- In2MoO6 (P4_2/mnm, No. 136), (001) surface plane, thickness t = 19.3 Å: PBEsol0 computed bandgap energy 3.09 eV
- quartz (SiO2) (P3_221, No. 154), (0001) surface plane, thickness t = 5.5 Å: HSE06@PBE computed lowest direct band-gap energy E_dir 5.519 eV; vs expt.: bulk SiO2 (P42/mnm): optical gap = 8.75 eV (single crystal, 290 K, optical absorption threshold)
- BiSb3Se3Te3 (Pm, No. 6), neutral missing Te atom (VTe) (next to 1 Bi and 2 Sb), simulation box of 40 atoms: revPBE+D3(BJ) computed largest Eg near the Fermi energy 0.312 eV, computed HOMO-LUMO gap 0.312 eV
- Ba3SrTa2O9 (P-3m1, No. 164): DFT-LDA lattice constant a 5.876 Å, cell length c 7.474 Å; vs expt.: a = 5.95, c = 7.47 Å (powder)
- PbCdSeTe (R3m), (11-20) surface, 4.2 Å film: DFT-LDA mean nearest-neighbor separation 2.679 Å, film thickness (nucleus to nucleus) 2.616 Å, shortest nearest-neighbor distance 2.597 Å
- MgIn6HfO12 (C2): DFT (PBE) V/N 15.4 A^3/atom
- W3S4Se2 (Cm), Cl substituting for S (site 1 of 4), 8.33% Cl: PBE+D3(BJ) lattice constant a 12.53 Å, b-axis lattice constant 3.189 Å, cell length c 9.628 Å, mean distance between the dopant and its 3 nearest neighbours 2.487 Å, atomic volume change ΔΩ/Ω0 -0.006 %
- InS (C2/m), sheet, 3 layers: HSE06@PBE conduction band minimum below the vacuum level 3.69 eV
- LaYSe2 (P4/mmm): PET-OMAD-S (machine-learned potential) V/N 25.2 A^3/atom
- YInScAlO6 (R3, No. 146), Si atom occupying an Al lattice site (SiAl), 1 in every 4 substituted: SevenNet-l3i5 (machine-learned potential) substitution energy 1.88 eV
- Ag3HgLi12 (Pm-3m, No. 221): DFT (PBE) density of states within about 0.4 eV of the Fermi energy 0.383 states/eV per atom
- TiMo7N8 (P3m1, No. 156), neutral H in an interstitial position (H_i), simulation box of 32 atoms: DFT (PBE) density of states within about 0.4 eV of the Fermi energy 0.442 states/eV per atom
- SnGeSb4Te8 (Cm): MACE-MPA-0+D3(BJ) (machine-learned potential) wavenumber of the lowest-lying optical phonon at the Brillouin zone centre (negative if imaginary) 40.27 1/cm
- body-centered cubic Au, (110) surface plane, thickness t = 9.2 Å: DFT (PBEsol) (remark: doubtful) density of states within about 0.2 eV of the Fermi energy 0.312 states/eV per atom
- WN (P6_3mc, No. 186), (10-10) surface plane, thickness t = 7.5 Å: PET-OMAD-S (machine-learned potential) specific surface energy 1.55 J m⁻²
- HfW2TiO8 (Pmmm, No. 47): DFT (PBEsol) density of states within about 0.4 eV of the Fermi energy 0.603 states/eV per atom
- Fe3InC (Pm-3m, No. 221), Al atom occupying an In lattice site (AlIn), x_Al = 12.5%: DFT (PBEsol) density of states within about 0.4 eV of the Fermi energy 1.013 states/eV per atom, spin polarization P close to the Fermi level -39.20 %, M_tot per cell 25.44 Bohr magnetons, maximum site-projected spin moment 1.145 Bohr magnetons
- Ga2AlAsSb2 (P3m1), Sn substituting for Al, 1 in 4: DFT (r2SCAN) lattice constant a 4.286 Å, cell length c 10.46 Å, mean distance between the dopant and its 4 nearest neighbours 2.761 Å, atomic volume change ΔΩ/Ω0 2.428 %
- ordered SnS0.5Se0.5 (P2_1/m, No. 11): GLLB-SC harmonic average of the effective mass of holes over crystal directions 0.294 m_e
- ZrWSe2Te2 (P3m1), V substituting for Zr, 1 in 4: DFT (PBE) density of states within about 0.4 eV of the Fermi energy 0.386 states/eV per atom, spin polarization P close to the Fermi level 12.39 %, M_tot per cell 2.209 Bohr magnetons, maximum site-projected spin moment 1.979 Bohr magnetons
- NbMoN2 (P-6m2, No. 187), (11-20) surface plane, thickness t = 7.3 Å: PW91 density of states within about 0.2 eV of the Fermi energy 0.409 states/eV per atom
- bcc Ta, (110) surface plane, thickness t = 9.3 Å: DFT (PBEsol) density of states within about 0.2 eV of the Fermi energy 1.287 states/eV per atom
- ZB GaAs, neutral Ga-on-As antisite (GaAs), simulation box of 54 atoms: DFT-LDA maximum site-projected spin moment 0.000 Bohr magnetons
- Sn2Pb2SeS3 (I4/mmm, No. 139): PET-OMAD-S (machine-learned potential) (remark: doubtful: the cell and its end members may not have kept one structure) ΔH_mix relative to SnPbSe2 (P4/mmm) and SnPbS2 (P4/mmm) 2.727 meV per atom